When Al2Ni [Pnma] is calculated with EAM (force field), the V/N is 13.0 Å^3/atom.

When Co2Ni2PtSi10 [R3m] (at 3 GPa) is calculated with r2SCAN meta-GGA, the V/N is 13.1 Å^3/atom.

When CoMo4NiRu6 [Cm] (+0.75% uniaxial strain along [001]) is calculated with DFT (PBEsol), the V/N is 13.6 Å^3/atom.

We ran AM05 on CuLaS2 [P6_3/mmc] and found that its V/N is 29.0 Å^3/atom. In the lab, CuLaS2 (P21/c) shows a volume of 20.70 Å³/atom (diffraction).

We ran rev-vdW-DF2 on PbS [I4/mmm] and found that its V/N is 26.6 Å^3/atom. When PbS (Fm-3m) is measured, the volume is 25.91 Å³/atom (150 K, diffraction).

When BaIrK2O4 [I-4m2] (-1% biaxial strain in the (001) plane) is calculated with MACE-MPA-0 (machine-learned potential), the V/N is 18.0 Å^3/atom.

When N4NbTi4 [I4/m] is calculated with MACE-MPA-0 (machine-learned potential), the V/N is 10.8 Å^3/atom.

When Mo2Re2S5Se2Te [Pm] (+1.5% uniaxial strain along [100]) is calculated with rVV10, the V/N is 20.2 Å^3/atom.

We ran DFT (PBEsol) on CdPb4Te5 [Immm] and found that its V/N is 32.2 Å^3/atom.

When AgCa2Cl6Li [R3] (at 1.5 GPa) is calculated with vdW-DF, the V/N is 25.3 Å^3/atom.

We ran DFT (PBEsol) on MgSTe4Zn4 [I-4m2] (+3% uniaxial strain along [110]) and found that its V/N is 27.2 Å^3/atom.

When CdCu2In2Se5 [Cm] (+0.8% biaxial strain in the (001) plane) is calculated with HSE06 hybrid DFT, the V/N is 25.8 Å^3/atom.

We ran PET-OMat-S (machine-learned potential) on CSn [R3m] and found that its V/N is 16.4 Å^3/atom.

We ran rVV10 on CClN [I4mm] and found that its V/N is 22.5 Å^3/atom. Measurements on CClN (Pmmn) find a volume of 21.63 Å³/atom (diffraction).

When F5N2P [Immm] is calculated with r2SCAN+D3(BJ) (remark: doubtful: two programs disagree under rev-vdW-DF2), the V/N is 13.9 Å^3/atom.

We ran DFT (PBEsol) on GeO8Zr3 [I-42m] and found that its V/N is 10.9 Å^3/atom. As measured, GeO8Zr3 (I-42m) has a volume of 10.91 Å³/atom (diffraction).

We ran r2SCAN meta-GGA on Ag2CaLa2Se6Sr [Pm] and found that its V/N is 27.3 Å^3/atom.

We ran DFT (PBEsol) on RbGeO [I4/mmm] (at 2 GPa) and found that its V/N is 23.6 Å^3/atom.

When As6Ba4BiMg8Sn [I-42m] is calculated with r2SCAN meta-GGA, the V/N is 26.6 Å^3/atom.

We ran MACE-MPA-0 (machine-learned potential) on PdS [P6_3/mmc] (+1% biaxial strain in the (0001) plane) and found that its V/N is 16.8 Å^3/atom. Experiment gives unstrained PdS (P42/m) a volume of 17.08 Å³/atom (diffraction).

We ran MS-B86bl on Al3As2Se [P-3m1] and found that its V/N is 18.8 Å^3/atom.

When YFeB [P4/nmm] (+2% biaxial strain in the (001) plane) is calculated with MACE-MPA-0 (machine-learned potential), the V/N is 16.6 Å^3/atom.

When SrSb2 [P21/m] is calculated with DFT (PBEsol), the V/N is 30.4 Å^3/atom.

We ran DFT-LDA on SnWS2Se2 [P-3m1] and found that its V/N is 20.3 Å^3/atom.

We ran DFT-LDA on In4Se7Sn [P-3m1] and found that its V/N is 24.0 Å^3/atom.

When Mo3Ti4 [C2/m] (-3% biaxial strain in the (100) plane) is calculated with SevenNet-l3i5 (machine-learned potential), the V/N is 15.7 Å^3/atom.

We ran r2SCAN meta-GGA on Cs2NpI6 [Fm-3m] and found that its V/N is 48.3 Å^3/atom.

We ran OFR2 on ordered Hf0.5Ti2.5C2 [P3m1] (at 12 GPa) and found that its V/N is 11.8 Å^3/atom.

When Ba2OPo [P4/nmm] is calculated with PET-MAD-S 1.6 (machine-learned potential), the V/N is 32.7 Å^3/atom.

We ran PET-OMat-S (machine-learned potential) on AlRe8Ti3 [P3m1] (+1.5% biaxial strain in the (0001) plane) and found that its V/N is 16.6 Å^3/atom.

When CaFeGe2Ir [I-4m2] (-0.75% biaxial strain in the (100) plane) is calculated with r2SCAN meta-GGA, the V/N is 17.4 Å^3/atom.

When TaIr [Cmcm] is calculated with r2SCAN meta-GGA, the V/N is 16.4 Å^3/atom. As measured, TaIr (Pmma) has a volume of 15.47 Å³/atom (diffraction).